Simulation summary

At the MACE-MPA-0 (machine-learned potential) level, Mo2 N5 Ti1 Zr2 [R3m, No. 160] (remark: without LO-TO splitting) shows a highest phonon wavenumber at q = 0 (without LO–TO splitting) of 471 cm-1.

At the PBEsol+D3(BJ) level, B2 O9 S2 [C2, No. 5] (at 3 GPa) shows a reciprocal of the direction-averaged inverse hole effective mass of 2.441 mₑ.

At the DFT (r2SCAN) level, Ag1 Cl6 Cs2 Rh1 [Fm-3m, No. 225] (on the lattice of Rb2AgRhCl6) shows a reciprocal of the direction-averaged inverse hole effective mass of 2.983 mₑ.

According to DFT (r2SCAN), C5 Ge1 Sn2 [Imm2, No. 44] has a ρ of 5.558 g/cm^3, an average distance from each atom to its closest neighbor of 1.762 Å, a unit cell dimension a of 6.142 Å, a unit cell dimension b of 6.915 Å, a unit cell dimension c of 10.42 Å and a ⟨d⟩ from the C site to its 4 NNs of 2.000 Å.

According to r2SCAN+D3(BJ), Al3 B3 Ga2 P8 [P-6m2, No. 187] has a spectral reflectance at 589 nm of 33.03 %, a real refractive index (589 nm) of 2.692, an optical extinction coefficient at a wavelength of 589 nm of 1.565, a real refractive index (193 nm) of 1.714 and an optical extinction coefficient at a wavelength of 193 nm of 2.892.

According to MACE-MPA-0 (machine-learned potential), Mg1 Zr8 [P6/mmm, No. 191] (remark: without LO-TO splitting) has a highest phonon wavenumber at q = 0 (without LO–TO splitting) of 201 cm-1.

According to MACE-MPA-0+D3(BJ) (machine-learned potential), carbon dioxide [Pa-3, No. 205] has a volume of 17 Å³ per atom. In experiments on CO2 (Pa-3), the volume is 14.82 Å³/atom (150 K, diffraction).

At the DFT (r2SCAN) level, Cu1 F1 S1 Sr1 [P4/nmm, No. 129] (-3.6% uniaxial strain along [001], other dimensions held) (remark: doubtful) shows a reciprocal of the direction-averaged inverse hole effective mass of 1.014 mₑ.

At the DFT (r2SCAN) level, Bi2 Cr2 Ra1 [I4/mmm, No. 139] (at 1.5 GPa) shows a unit cell dimension a of 4.828 Å, a unit cell dimension c of 12.54 Å, a ρ of 8.497 g/cm^3, an average distance from each atom to its closest neighbor of 3.015 Å, a distance from radium to the closest atom in its first coordination shell of 3.807 Å and a maximum distance from Ra to its first-shell neighbors of 3.957 Å.

At the DFT (r2SCAN) level, B2 NiZn shows a ρ of 8.910 g/cm^3, an average distance from each atom to its closest neighbor of 2.467 Å, a unit cell dimension a of 2.849 Å and a ⟨d⟩ from the Zn site to its 8 NNs of 2.467 Å. As measured, it has a = 2.914 Å (β, CsCl type, high-temperature phase, above 890°).

According to DFT-LDA, Nb9 Ti1 [P4/mmm, No. 123] has a computed bandgap energy of 0.0 eV.

According to SevenNet-l3i5+D3(BJ) (machine-learned potential), F2 O6 P2 Te1 [P-3, No. 147] has a B0 of 23 GPa.